Calculated properties

| Compound | Space group | System | Functional | Result | measured |
|---|---|---|---|---|---|
| KCaGd2ScHfO8 | P-421m, no. 113 | - | r²SCAN | calculated E_g 3.49 eV | - |
| RbGaPo2 | I4/mcm, no. 140 | - | QSGW with the vertex | quasiparticle band gap from QSGW including vertex corrections 1.72 eV; lowest direct QP bandgap (QSGW incl. vertex correction) 2.02 eV | - |
| La2GaAlO6 | C2/m, no. 12 | - | r²SCAN | atomic volume 11.3 Å³/atom | - |
| LiRhSn | Cmcm | (010) surface | r²SCAN | E_ad (intact H2, r2SCAN) -0.08 eV | - |
| V15N16 | P-6m2 | - | r²SCAN | shear modulus μ 265 GPa; modulus of elasticity in tension 636 GPa | - |
| GdTi4C2O4 | P2/m | interstitial He | r²SCAN | interstitial helium binding energy -0.47 eV; relaxation volume of one He interstitial 1.6 Å3; Δμ_tot of the cell upon incorporation of a single He atom 0.04 μB | - |
| ordered InSb0.5As0.5 | P212121, no. 19 | - | r2SCAN+rVV10 | incompressibility 27 GPa | - |
| La3V2N6 | I4/mmm, no. 139 | - | r²SCAN | shear modulus μ 88 GPa; modulus of elasticity in tension 223 GPa | - |
| Zr2OsPd2Cd2 | I4/mmm, no. 139 | - | r²SCAN | net spin moment 0.00 Bohr magnetons per atom | - |
| MoBe2 | Fd-3m, no. 227 | - | r²SCAN | incompressibility 207 GPa | - |
| NaPt8 | P-3m1, no. 164 | - | PBEsol | E_form -0.04 eV/atom | - |
| BaLaMgAsO6 | F-43m | - | r²SCAN | net spin moment 0.00 Bohr magnetons per atom | - |
| nickel monosulfide | P42/m, no. 84 | - | r²SCAN | mass density 5.22 g/cc; energy relative to competing phases 59 meV per atom; cohesive energy 4.21 eV/atom; DOS at the Fermi level 0.05 per eV per atom | NiS (phase not stated): cohesive energy 797 kJ/mol (heats of formation); NiS (rhombohedral, R3m): density 5.5 g/cm³ |
| Au3Al8 | Cmmm | (150) surface | r²SCAN | surface energy γ 1.02 J/m^2 | - |
| Cu2Bi4Te | R-3m, no. 166 | - | r2SCAN+rVV10 | calculated E_g 0.00 eV | - |
| B2AsP | Cmmm, no. 65 | - | r²SCAN | shear modulus μ 119 GPa; modulus of elasticity in tension 279 GPa | - |
| CuZnBeSi4BN8 | Pmn21, no. 31 | - | HSE06 | E_form -0.92 eV/atom | - |
| ordered SnSe0.75S1.25 | R3m, no. 160 | - | HSE06 | calculated E_g^dir 1.40 eV | SnSe0.75S1.25 (alloy, P-3m1): optical gap 1.71 eV (300 K, piezoreflectance) |
| BaGaThTiN3 | Cmcm | - | r²SCAN | atomic volume 18.1 Å³/atom | - |
| ordered Sn0.125Ge0.75Si0.125 | R3m, no. 160 | - | HSE06 | calculated E_g^dir 0.41 eV; bandgap calculated with spin–orbit coupling (SOC) 0.29 eV; mass density 5.05 g/cc; energy relative to competing phases 49 meV per atom | - |
| Al2Cr2Te5 | P63/mmc, no. 194 | - | r2SCAN+rVV10 | E_form -0.43 eV/atom | - |
| PaZrBi(001) slab | I4/mmm, no. 139 | - | PBEsol | work function Φ 3.24 eV | - |
| PdAs3 | Im-3, no. 204 | - | r²SCAN | shear modulus μ 39 GPa; modulus of elasticity in tension 103 GPa | - |
| Sc6Zr2WC8 | C2/m, no. 12 | - | r²SCAN | mass density 5.39 g/cc; energy relative to competing phases 56 meV per atom; cohesive energy 6.78 eV/atom; DOS at the Fermi level 0.13 per eV per atom | - |